DFT results

| crystal | symmetry | lab value | method | remark | V/N [A^3/atom] |
|---|---|---|---|---|---|
| Al₃NiPtCo | Amm2 | - | SevenNet-l3i5 (machine-learned potential) | - | 13 |
| Cr2TaNbSe8 | Pm | - | rev-vdW-DF2 | - | 22 |
| AlInO₃ | R32 | - | DFT-PBEsol | - | 11 |
| In₂CS | P3m1 | - | PET-MAD-S 1.6 (machine-learned potential) | - | 21 |
| SnGe₃ | R3m | - | MACE-MPA-0 (machine-learned potential) | - | 26 |
| tetragonal ZrO₂ | - | volume 11.16 Å³/atom (diffraction) | DFT-PBE | doubtful | 12 |
| K5Cl3Br2 | R-3m | - | PET-MAD-S 1.6+D3(BJ) (machine-learned potential) | - | 32 |
| BaNaP | P6̄2m | volume 28.37 Å³/atom (diffraction) | MACE-MPA-0 (machine-learned potential) | - | 29 |
| InS | P6₃/mmc | InS (Pnnm): volume 23.29 Å³/atom (diffraction) | DFT (LDA) | - | 25 |
| Hf₃SSe₃Te₂ | Cm | - | rev-vdW-DF2 | - | 26 |
| Nb4C3N | Pm-3m | - | PET-OMat-S (machine-learned potential) | - | 11 |
| Zn₂CdMgSe₄ | Cm | - | DFT (LDA) | - | 24 |